{"compound": "tetragonal SbTe4", "space_group": "P4/mcc, no. 124", "method": "HSEsol", "computed band gap E_g [eV]": 0.00}
{"compound": "cubic In2Sn2O7", "space_group": "Fd-3m, no. 227", "method": "PBE", "mean atomic volume [Å³ per atom]": 12.7}
{"compound": "orthorhombic Pb2ZrTiO6", "space_group": "Pmm2, no. 25", "system": "+4.5% biaxial strain in the (001) plane", "method": "SevenNet-0 (machine-learned potential)", "mean atomic volume [Å³ per atom]": 14.5}
{"compound": "wurtzite CuCl", "space_group": "P6_3mc, no. 186", "observed": "a = 3.91, c = 6.42 Å (high-temperature form, above 412 C); CuCl (cubic, F-43m): density = 4.14 g/cm³ (298 K)", "method": "PBEsol", "lattice parameter a [Å]": 3.720, "unit-cell edge length c [Å]": 6.193, "crystal density [g cm⁻³]": 4.431, "average nearest-neighbor distance [Å]": 2.275, "minimum distance from Cu to any other atom [Å]": 2.275}
{"compound": "orthorhombic ZrTiTa2Si2", "space_group": "Amm2, no. 38", "system": "at 6 GPa", "method": "r2SCAN", "DOS near E_F (about ±0.2 eV) [states/eV per atom]": 0.722}
{"compound": "trigonal Ge3N4", "space_group": "P31c, no. 159", "observed": "Ge3N4 (Fd-3m): highest zone-centre phonon = 854 cm⁻¹ (polycrystal, Raman)", "method": "MACE-MPA-0 (machine-learned potential)", "remark": "without LO-TO splitting", "maximum zone-center phonon frequency (no LO-TO splitting) [cm⁻¹]": 797}
{"compound": "ZnSnPAs", "space_group": "P3m1", "method": "rSCAN", "remark": "doubtful: it includes the strain energy of another functional's geometry", "formation enthalpy [eV/atom]": -0.21}
{"compound": "hexagonal TiSi2C3", "space_group": "P6_3mc, no. 186", "method": "PBEsol", "remark": "doubtful", "static k value": 16.8}
{"compound": "monoclinic Bi2Sb4Se2Te7", "space_group": "C2/m, no. 12", "system": "+2.4% uniaxial strain along [010]", "method": "PET-MAD-S 1.6+D3(BJ) (machine-learned potential)", "mean atomic volume [Å³ per atom]": 32.5}
{"compound": "Bi3AsSeSTe4", "system": "sheet", "method": "PBE0@PBE", "remark": "doubtful", "E_vac − E_CBM [eV]": 3.89}
{"compound": "monoclinic InGaAlN3", "space_group": "Cm, no. 8", "method": "PET-OMat-S+D3(BJ) (machine-learned potential)", "mean atomic volume [Å³ per atom]": 12.4}
{"compound": "TiRhAl2", "space_group": "I4/mmm", "method": "PBEsol", "computed band gap E_g [eV]": 0.00}
{"compound": "trigonal Sc2Ge2O5", "space_group": "P-3m1, no. 164", "method": "rVV10", "formation enthalpy [eV/atom]": -2.34}
{"compound": "monoclinic VCuI2F", "space_group": "C2/m, no. 12", "method": "PBEsol", "remark": "doubtful: differences from other cells or methods may come from unequal k-meshes, smearings or other settings", "maximum local spin moment [μB]": 1.923}
{"compound": "monoclinic In4P3As", "space_group": "Cm, no. 8", "method": "PET-OMat-S (machine-learned potential)", "Debye temperature Θ_D from the average sound velocity [K]": 275.1}
{"compound": "Mn2AlB2 MAB phase", "space_group": "Cmmm, no. 65", "method": "PBE", "net spin moment [Bohr magnetons per atom]": 0.17}
{"compound": "cubic CuSrLaTeO6", "space_group": "F-43m, no. 216", "method": "PBE", "formation enthalpy [eV/atom]": -1.87}
{"compound": "cubic Li2PdAl", "space_group": "F-43m, no. 216", "system": "on the lattice of Li2AgAl", "method": "r2SCAN", "wavenumber of the lowest-lying optical phonon at the Brillouin zone centre (negative if imaginary) [cm⁻¹]": 145.9}
{"compound": "rhombohedral ScGaO3", "space_group": "R32, no. 155", "method": "PBE", "electron effective mass m* [m0]": 0.46}
{"compound": "trigonal RhCo6Ni5", "space_group": "P3m1, no. 156", "system": "+1.6% uniaxial strain along [0001]", "method": "MACE-MPA-0 (machine-learned potential)", "E(ε) − E(0) [meV per atom]": 2.774, "axial stress under uniaxial loading (tensile positive) [GPa]": 4.867}
{"compound": "Au", "system": "at 2 GPa", "method": "PBE", "DOS near E_F (about ±0.2 eV) [states/eV per atom]": 0.271, "mean Fermi velocity ⟨v_F⟩ [10⁵ m/s]": 13.96}
{"compound": "orthorhombic InAlNAs", "space_group": "Pmm2, no. 25", "method": "PBE", "mean atomic volume [Å³ per atom]": 18.8}
{"compound": "AlMoN2", "space_group": "P-3m1", "method": "PET-OMat-S (machine-learned potential)", "bulk modulus B [GPa]": 289}
{"compound": "hexagonal InGaS2", "space_group": "P-6m2, no. 187", "system": "-3.6% uniaxial strain along [0001]", "method": "PBE+D3(BJ)", "computed band gap E_g [eV]": 0.76}
{"compound": "orthorhombic VNbO4", "space_group": "Pmma, no. 51", "system": "spins ferromagnetic", "method": "r²SCAN+rVV10", "remark": "doubtful: it includes the strain energy of another functional's geometry", "formation enthalpy [eV/atom]": -2.71}
{"compound": "cubic SrZrO3", "system": "at 3 GPa", "observed": "SrZrO3 (Pnma) at ambient pressure: volume = 13.79 Å³/atom (diffraction)", "method": "PBEsol", "mean atomic volume [Å³ per atom]": 13.9}
{"compound": "cubic Mn3Ga", "space_group": "Pm-3n, no. 223", "observed": "Mn3Ga (tetragonal DO22, I4/mmm): band gap = 0 eV (a metal, no gap)", "method": "vdW-DF2", "computed band gap E_g [eV]": 0.00}
{"compound": "hcp Cu", "system": "-1.6% biaxial strain in the (0001) plane", "method": "PBEsol", "remark": "without LO-TO splitting", "maximum zone-center phonon frequency (no LO-TO splitting) [cm⁻¹]": 259}
{"compound": "trigonal InAuSb2", "space_group": "P3m1, no. 156", "method": "PET-OMat-S (machine-learned potential)", "remark": "without LO-TO splitting", "maximum zone-center phonon frequency (no LO-TO splitting) [cm⁻¹]": 162}
{"compound": "orthorhombic Ta3NbO10", "space_group": "Pmm2, no. 25", "system": "+2% biaxial strain in the (100) plane", "method": "PBE", "electron effective mass m* [m0]": 0.61}
{"compound": "CsGeI2Br", "space_group": "Pmmm", "system": "-1% uniaxial strain along [100]", "method": "GLLB-SC", "orientationally averaged effective hole mass (harmonic average) [m0]": 0.407}
{"compound": "cubic Ca3Pb", "space_group": "Pm-3m, no. 221", "system": "+2% biaxial strain in the (110) plane, other dimensions held", "method": "MS2", "remark": "doubtful: the average over energy may be far from the value at the Fermi level itself, and can even change the other way", "DOS near E_F (about ±0.2 eV) [states/eV per atom]": 0.403, "mean Fermi velocity ⟨v_F⟩ [10⁵ m/s]": 1.533}